crystal & space group & method & result & experimental value \\
\hline
AuSbTe$_{4}$ & P2/m, #10 & r2SCAN+rVV10 & average volume per atom 30.9 Å³/atom & - \\
Pd$_{3}$Au-covered Re(0001) subjected to −2% strain at T = 180 °C & - & our DFT code (PBE) & minimum energy change for swapping with a second-layer atom 1.23 eV; adsorption energy (ΔE$_{ads}$) for CO -1.11 eV; atop M–CO stretch frequency 393 cm-1; C–O stretching frequency of atop CO 2052 cm-1 & - \\
Mn$_{3}$TcSb$_{2}$ & P-4m2, #115 & DFT (r2SCAN) & energy above the convex hull of competing phases -1 meV atom⁻¹; density of states at the Fermi energy 0.60 per eV per atom & - \\
Ag$_{2}$Ba & P6/mmm, #191 & DFT (r2SCAN) & average volume per atom 29.8 Å³/atom & Ag2Ba (Imma): volume 28.16 Å³/atom (diffraction) \\
ordered ScOI$_{0.5}$Cl$_{0.5}$ & Pmmn, #59 & HSE06+D3 & average volume per atom 19.9 Å³/atom & - \\
CaNd8S9F8 & P4/nmm & DFT (r2SCAN) & formation energy -3.28 eV/atom & - \\
(310) ThPd$_{3}$Se$_{4}$ surface & Pm-3n, #223 & r2SCAN+rVV10 & work function φ 4.90 eV & - \\
TaRaAsO$_{5}$ & Pnma, #62 & DFT (r2SCAN) & formation energy -2.60 eV/atom & - \\
cadmium aluminum selenide (CdAl$_{2}$Se$_{4}$) & I-42m, #121 & r2SCAN+rVV10 & average volume per atom 25.3 Å³/atom & CdAl2Se4 (I-4): volume 25.20 Å³/atom (diffraction) \\
⅔ Cl + ⅓ NC on Si(111) at +2% strain & - & our DFT code (r2SCAN) & E$_{vac}$ − E$_{VBM}$ 6.78 eV; electron affinity energy 6.17 eV & - \\
LiAlSi2N4 & I-4 & DFT (r2SCAN) & density 3.16 g/cm^3; energy above the convex hull of competing phases 35 meV atom⁻¹; atomization energy per atom 5.57 eV/atom & - \\
InSb subjected to a strain of −2% & - & VASP (mBJ) & bimolecular radiative recombination coefficient B 0.390 10⁻¹⁰ cm³/s; log10 of the direct hole-hole-electron Auger recombination coefficient -25.82 cm⁶/s; height of the lowest X or L conduction-band minimum 0.580 eV & - \\